Calculated properties

crystal & symmetry & case & observed & functional & remark & result \\
\hline
Rh₃IrAl₄ & P4/mmm & (110) biaxial strain, ε = +2% & - & LAK & - & density of states N(E) averaged over approximately EF ± 0.2 eV 0.297 states/eV per atom; total energy per atom referenced to zero strain 12.51 meV/atom; average in-plane stress (tensile positive) 7.113 GPa \\
Mg₂HgMnTe₄ & P3m1 & - & - & DFT-HSE06 & not the ground state & density 4.984 g/cm^3; mean nearest-neighbor separation 2.795 Å; unit cell dimension a 4.588 Å; unit-cell edge length c 14.88 Å; average Mn-site bond length (4 nearest neighbors) 2.784 Å \\
C2HgN2 & I-42d & - & - & GLLB-SC & - & harmonic mean of the directional hole effective masses 2.938 m₀ \\
SrCaFeGeO₆ & P4₂/mmc & - & - & DFT-PBEsol & - & E_form -2.18 eV per atom \\
FeNi₂S₄ & Fd3̄m & fixed FeCr₂S₄ cell & - & DFT-PBEsol & - & density of states N(E) averaged over approximately EF ± 0.4 eV 0.606 states/eV per atom; spin polarization P close to the Fermi level -28.73 % \\
MgV₂O₆ (magnesium metavanadate) & C2/m & - & a = 9.279, b = 3.502, c = 6.731 Å (powder, X-ray diffraction, on the paper's own axes) & DFT-r2SCAN & - & unit cell dimension a 9.740 Å; b-axis lattice constant 3.449 Å; unit-cell edge length c 7.011 Å; mean nearest-neighbor separation 1.737 Å \\
akimotoite (magnesium metasilicate) & R3̄ & (112̄0) biaxial strain, ε = +1.5% & MgSiO3 (akimotoite (ilmenite type), R-3): a = 4.735, c = 13.576 Å (298 K, after decompression from high-pressure run); unstrained MgSiO3 (ilmenite, R-3): density 3.81 g/cm³ (from X-ray cell) & DFT-HSE06 & - & unit-cell edge length c 13.75 Å; density 3.737 g/cm^3; mean nearest-neighbor separation 1.815 Å; shortest center-to-vertex distance in the Si coordination polyhedron 1.760 Å; largest Si–ligand distance in the first coordination shell 1.835 Å; strain along the (112̄0) plane normal -0.771 % \\
PuIn₂ & Cmmm & (100) in-plane biaxial strain of +2.25%, no out-of-plane cell relaxation & - & DFT-PBEsol & not the ground state & density of states N(E) averaged over approximately EF ± 0.4 eV 2.588 states/eV per atom; highest spin moment of any atom 5.247 μB; total energy per atom referenced to zero strain 9.518 meV/atom; average in-plane stress (tensile positive) 2.654 GPa \\
BaRhO₆Cl & P312 & - & - & B1WC & - & theoretical band gap 2.19 eV \\
C₆F₈O₄ & P1̄ & uniaxially strained by -1.5% along [100] & - & PBEsol+D3(BJ) & doubtful & conduction-band effective mass 5.41 m₀ \\
RuCoNi₂Si₈ & R3̄m & at 6 GPa & - & DFT-HSE06 & - & average volume per atom 12.8 Å³ per atom \\
PbMoF₆ & I4/m & - & - & PET-OMat-S (machine-learned potential) & without LO-TO splitting & highest phonon wavenumber at q = 0 (without LO–TO splitting) 577 1/cm \\